| crystal | space group | system | functional | volume [Å³/atom] | measured |
|---|---|---|---|---|---|
| L21 TiCu2Al | - | (001)-plane biaxial strain: +1.6% | MS0 | 13.4 | unstrained TiCu2Al (Fm-3m): volume 13.66 Å³/atom (diffraction) |
| tetragonal ZnIn2SnN4 | I-4 | - | PET-OMat-S+D3(BJ) (machine-learned potential) | 14.7 | - |
| Zr2VAl3 | R-3m | - | r2SCAN | 17.7 | - |
| rhombohedral Cd3HgS2Te2 | R3m | - | HSE06 | 30.2 | - |
| orthorhombic Bi2WO6 | Aea2 | at 4 GPa | PET-OMat-S (machine-learned potential) | 13.7 | Bi2WO6 (Pca21) at ambient pressure: volume 13.55 Å³/atom (diffraction) |
| Fr2Cs3RbH6 | Cm | - | PBEsol | 30.3 | - |
| monoclinic MgZn3Te4 | Pm | - | MACE-MPA-0 (machine-learned potential) | 31.1 | - |
| tetragonal CsRbBr2F2 | I4mm | at 2 GPa | B3LYP+SOC | 28.3 | - |
| AuCu2AsTe4 | I-42m | - | r2SCAN | 27.7 | - |
| orthorhombic CaLaGaSi | Amm2 | - | PBEsol | 25.1 | - |
| Pd4Ag4AlGa | Cmmm | - | HSE06 | 15.7 | - |
| monoclinic Zr2InC | Cm | - | optPBE-vdW | 18.6 | - |